DFT results

α-magnesium pyrovanadate | HSE06 (remark: without LO-TO splitting) | highest-frequency Γ mode without LO–TO splitting 1034 cm⁻¹
Cd5S2SeTe2 (Cm, monoclinic) | PET-OMAD-S (machine-learned potential) | VRH shear modulus G 14.88 GPa | aggregate Young's modulus Y (VRH) 40.53 GPa | Hill-averaged Poisson ratio 0.362 | longitudinal wave speed cL in a polycrystal 3.534 km/s | aggregate shear-wave velocity VS 1.642 km/s | θD from the mean sound velocity 179.4 K
Al2AsGa3P4 (R3m, rhombohedral) | GFN1-xTB (tight binding) | volume 22.1 A^3/atom
Fe3Ni6PdPt2 (Pmm2, orthorhombic) | vdW-DF-cx | N(E) within ~0.4 eV of EF 0.920 states/eV per atom | spin polarization P close to the Fermi level -57.29 % | highest spin magnetic moment among all atomic sites 3.067 μB
Co4Fe8Ge3Sn (P-43m, cubic) | HISS (remark: doubtful) | volume 13.2 A^3/atom
BeHg4Se5 (I-4, tetragonal), +0.8% biaxial strain in the (100) plane | HSE06 | calculated band gap Eg 0.54 eV
yttrium platinum borocarbide (YPt2B2C) (I4/mmm, tetragonal), +1% uniaxial strain along [001] | HSE06 | volume 12.8 A^3/atom
LuSiSm (I4/mmm, tetragonal) | PBEsol | heat of formation -0.53 eV/atom
Ca5S4Se (C2/m, monoclinic), +0.75% shear strain between [001] and [010] | r²SCAN | harmonic average of the effective mass of holes over crystal directions 0.561 m_0 | E_strained − E_unstrained 0.198 meV atom⁻¹ | τ_shear 0.360 GPa
AgLaO4Ti (P4/nmm, tetragonal), at 9 GPa | PBEsol | harmonic average of the effective mass of holes over crystal directions 1.100 m_0
strontium zirconium oxide (SrZrO3) (R-3, rhombohedral) | r²SCAN | volume 15.0 A^3/atom; vs measured: SrZrO3 (Pnma): volume 13.79 Å³/atom (diffraction)
F5FeRb2 (P4/mmm, tetragonal), -1.5% uniaxial strain along [001] | LDA+U | net spin moment 0.00 μB/atom